Computed values

| compound | symmetry | case | functional | cell volume per atom [Å³/atom] | experimental value |
|---|---|---|---|---|---|
| Sr₂HfPtO₆ | No. 12 | -1.5% biaxial strain parallel to (001) | PBEsol | 12.6 | - |
| ScS | No. 194 | - | SevenNet-l3i5 (machine-learned potential) | 18.0 | ScS (Fm-3m): volume 17.23 Å³/atom (diffraction) |
| NiO | Cmcm | - | PBEsol | 8.8 | NiO (Fm-3m): volume 9.11 Å³/atom (diffraction) |
| SiGe | No. 156 | +1.5% biaxial strain parallel to (0001) | HSE06 | 21.9 | - |